Simulation summary

weberite-type TaLa3O7, +0.5% uniaxial strain parallel to [100]; PET-OMat-S (machine-learned potential); volume per atom 15.3 Å3/atom
ZrTe2 (space group R-3m); LDA; DOS within ~0.2 eV of EF 0.308 states/eV per atom; mean Fermi speed 4.567 10⁵ m/s
SnZn6O8 (space group Fm-3m); r²SCAN; average electron effective mass 0.23 m_e
Nb3HfSi2C6 (space group P3m1); WC; volume per atom 13.0 Å3/atom
inverse perovskite InTi3N; r²SCAN; ΔHf -0.98 eV atom⁻¹
Ga3InPSb3 (space group P3m1); rVV10+SOC; compression modulus 45 GPa
cubic aluminum nitride (space group F-43m), -1% uniaxial strain parallel to [111]; HSE06; computed bandgap 4.58 eV; vs experiment: unstrained AlN (zincblende, F-43m): band gap = 5.4 eV (298 K)
KBiS2 (potassium bismuth sulfide) (space group P-3m1); PBEsol; volume per atom 26.9 Å3/atom; vs experiment: KBiS2 (R-3m): volume = 27.18 Å³/atom (293 K, diffraction)
NbInTlNaTe4 (space group I222); LAK (remark: doubtful: it includes the strain energy of another functional's geometry); ΔHf -0.49 eV atom⁻¹
Ag2WS4 (silver tungsten sulfide) (space group I-42m), +1% uniaxial strain parallel to [100]; DD-RSH-CAM; computed bandgap 2.55 eV
Ga2Hg2Cu2TeS5 (space group P1), lattice fixed to that of Cu2Hg2In2TeS5; r²SCAN; mean NN distance 2.407 Å; average of the 4 shortest interatomic distances from the Ga site 2.427 Å
trigonal dititanium carbide (space group R-3m); GFN1-xTB (tight binding); energy per atom referenced to the Fd-3m structure -1.66 meV/atom